DFT results

compound	space group	system	theory	cell volume per atom [Å3/atom]	measured
Lu6AuCd	Pm-3	at 6 GPa	PET-OMat-S (machine-learned potential)	23.6	-
In3AlAs4	R3m	(0001)-plane biaxial strain: -0.75%	CHGNet 0.3.0+D3(BJ) (machine-learned potential)	26.5	-
Zn2STe	R3m	ε_[0001] = +0.75%, uniaxial	PBE	24.7	-
KTlSnF6	P3m1	-	SevenNet-0 (machine-learned potential)	17.5	-
alpha-SnSe	Pnma	(100)-plane biaxial strain: -1.6%	rev-vdW-DF2	26.7	unstrained SnSe (Fm-3m): volume 27.27 Å³/atom (diffraction)
Au4GaSb	R3	-	PBEsol	19.0	-
CaCl2	Fm-3m	+1% biaxial strain in the (001) plane	PBEsol	24.6	unstrained CaCl2 (Pnnm): volume 28.09 Å³/atom (diffraction)
TiCrCo4	F-43m	(001)-plane biaxial strain: -0.75%	PBE	12.0	-